Sc6AlSn in P4/mmm, No. 123 | DFT (LDA) | DOS within ~0.2 eV of EF 1.732 states/eV per atom
InBSb2 in P-4m2 | DFT-PBEsol | θD from the mean sound velocity 243.8 K
NiCuGa in Amm2, No. 38 | DFT (r2SCAN) | lowest zone-center optical phonon frequency (negative if imaginary) 64.89 cm^-1
ordered Hf0.5Zr0.5Cu in P4mm, No. 99 | MS-B86bl | formation energy from the elements -0.16 eV atom⁻¹
In2SnI4 in C2/m, at 2 GPa | DFT (r2SCAN) | calculated direct gap Eg,dir 0.681 eV
Ca4Mg2SbAsBi2 in Cm, No. 8 | PET-MAD-S 1.6 (machine-learned potential) | mean atomic volume 29.3 Å³/atom
Rb3AuBr2 in Immm | PET-OMAD-S (machine-learned potential) (remark: without LO-TO splitting) | highest phonon wavenumber at q = 0 (without LO–TO splitting) 85 cm^-1
CdMgZnSSe2 in Cc, No. 9, +1.5% strain applied along the [010] axis | DFT (r2SCAN) | d_max from Zn to its first coordination shell 2.476 Å | mean transverse strain ε_trans -0.512 %
α-TeO2 | DFT-PBEsol | mean atomic volume 14.6 Å³/atom; vs measured: volume = 14.66 Å³/atom (diffraction)
KBiTe2 in R-3m | TASK | calculated direct gap Eg,dir 2.233 eV
BaSrAsI in R3m, No. 160, biaxial ε∥ = +0.8%, (11-20) plane | DFT (LDA) | mean atomic volume 36.3 Å³/atom
Mg3Sc2Os in P4/mmm | vdW-DF3-opt1 | formation energy from the elements -0.25 eV atom⁻¹